alpha-alumina in R-3c, rhombohedral by r2SCAN meta-GGA => unit cell dimension a 4.759 Å, lattice parameter c 12.995 Å; vs observed: a = 4.758, c = 12.991 Å (α)
double perovskite barium gadolinium niobate in I4/m, tetragonal by BLYP => unit cell dimension a 6.094 Å, lattice parameter c 8.696 Å; vs observed: a = 5.996, c = 8.515 Å (powder, 295 K, combined synchrotron X-ray and neutron Rietveld refinement)
zincblende aluminum arsenide by vdW-DF3-opt2 => unit cell dimension a 5.696 Å; vs observed: a = 5.66 Å (298 K)
CTGS in P321, trigonal by vdW-DF2 => unit cell dimension a 8.317 Å, lattice parameter c 5.075 Å; vs observed: a = 8.098, c = 4.977 Å (single crystal, 100 K, single-crystal X-ray diffraction)